DFT results

formula & symmetry & system & functional & remark & result & experiment \\
\hline
Mn₂CoNi₃ & Cmmm & - & SevenNet-l3i5 (machine-learned potential) & - & E_form 0.0 eV per atom & - \\
Rb₂LiAsF₆ & Fm3̄m & -3.6% strain along the [001] axis, no transverse cell relaxation & r²SCAN & doubtful & hole conductivity effective mass (directional harmonic mean) 2.293 m_0 & - \\
rhombohedral LaCuO₃ & - & - & PBEsol+DMFT & - & largest long-lived d-shell local moment in the paramagnetic state 0.102 μB; maximum equal-time d-shell moment 0.941 μB; mass enhancement factor 1.317 & - \\
anatase TiO2 & I41/amd & +2.25% shear strain between [001] and [100] & HSE06+BSE & - & binding energy of the lowest zero-momentum exciton 0.333 eV; lowest bright exciton energy 3.681 eV; BSE refractive index at 589 nm 2.544 & TiO2 (I41/amd): exciton binding = 0.18 eV (for the direct exciton, relative to the direct gap, at 20 K, by photoemission and ellipsometry, on an n-doped single crystal); unstrained TiO2 (anatase, I41/amd): refractive index = 2.6 (at 589 nm, natural mineral) \\
Ge₂CdS₂Te & P3̄m1 & - & MACE-MPA-0 (machine-learned potential) & - & E_form -0.2 eV per atom & - \\
CsB₃S₅ & P1 & +1.5% [100] uniaxial strain & optB88-vdW & - & calculated direct gap Eg,dir 2.573 eV & - \\
FeIr₂Zn & P4/mmm & - & vdW-DF-cx & not the ground state & magnetization M 0.4 μB per atom & - \\
C7H5As & Pc & - & r²SCAN+D3(BJ) & - & V/N 12 Å^3/atom & - \\
Ni₃Sb₄ & C2/m & - & r²SCAN & - & first-shell ⟨d⟩ at the Sb site 2.722 angstrom & - \\
Ti₅Si₃Ge₂ & Cm & constrained to the Sn₅Si₃Ge₂ lattice & r²SCAN & - & electronic density of states near the Fermi level (within about 0.2 eV) 1.018 states/eV per atom & - \\
FeTi₂Si₂ & Immm & - & GGA-PBEsol & - & B0 182 GPa & - \\
Sc₂Ti₆AsP₃ & Amm2 & - & GGA-PBEsol & - & V/N 15 Å^3/atom & - \\
Pb₂Mg₆Se₄Te₃S & Fmm2 & -3% (001) biaxial strain & HSE & - & calculated direct gap Eg,dir 2.088 eV; strain energy 6.247 meV per atom; average in-plane stress (tensile positive) -1.100 GPa & - \\
Au₂GeSe₃ & P31m & - & PET-MAD-S 1.6 (machine-learned potential) & - & E_form 0.0 eV per atom & - \\
Pd₆Cu₂B & Fm3̄m & - & r²SCAN & - & V/N 14 Å^3/atom & - \\
C26H10N4Se4 & P-1 & - & HSE06+D3(BJ) & doubtful & hole conductivity effective mass (directional harmonic mean) 1.903 m_0 & - \\
NiSe5SF2 & P1 & - & r²SCAN+rVV10 & - & E_form -0.6 eV per atom & - \\
Y₂C₃N₆ & C2/m & - & RS-DDH & - & calculated Eg 4.2 eV & - \\
plumbic oxide & I4/m & - & r²SCAN & doubtful & hole conductivity effective mass (directional harmonic mean) 5.337 m_0 & - \\
ScTeCl & Pmmn & - & optPBE-vdW & - & lowest zone-centre optic mode frequency (negative when imaginary) 54.22 cm-1 & - \\
BaBi₂In₂O₇ & R32 & - & GGA-PBEsol & - & V/N 21 Å^3/atom & - \\
VTiTaB₃ & Imm2 & - & r²SCAN & - & electronic density of states near the Fermi level (within about 0.2 eV) 0.259 states/eV per atom & - \\
Ge₂Si₁₁C & Imm2 & - & GFN1-xTB (tight binding) & - & calculated Eg 0.3 eV & - \\
FrCs₂Ag₃Sb₂ & R3̄m & - & r²SCAN & - & effective mass of electrons 0.41 m_0 & - \\